First-principles data

1. chalcopyrite ZnGeAs2 in I-42d, +1.5% uniaxial strain along [001]: PET-OMat-S (machine-learned potential) average volume per atom 23.7 Å³ per atom [experiment: unstrained ZnGeAs2 (I-42d): volume = 22.40 Å³/atom (diffraction)]
2. NbMo2CrN4 in No. 10, +2.25% axial strain in the [100] direction: PBEsol density of electronic states g(E) within roughly 0.2 eV on either side of the Fermi level 0.513 states/eV per atom, spin polarization ratio near the Fermi energy -6.45 %, largest local magnetic moment (spin contribution) 0.527 Bohr magnetons, ΔE vs. the undeformed cell 6.432 meV/atom, uniaxial stress σ (positive in tension) 9.706 GPa